DFT results

We ran r2SCAN on SnAs (tin arsenide) in C2/m and found that its volume is 29.1 Å³/atom.

When AgLiSb in F$\bar{4}$3m is calculated with r2SCAN, the volume is 21.6 Å³/atom.

Experimentally, MgWO4 (P2/c) has a volume of 11.00 Å³/atom (diffraction). We ran r2SCANh on MgWO$_{4}$ (magnesium tungsten oxide) in P$\bar{1}$ and found that its volume is 12.6 Å³/atom.

We ran r2SCAN on BaLa4O6 in Cmcm and found that its volume is 17.9 Å³/atom.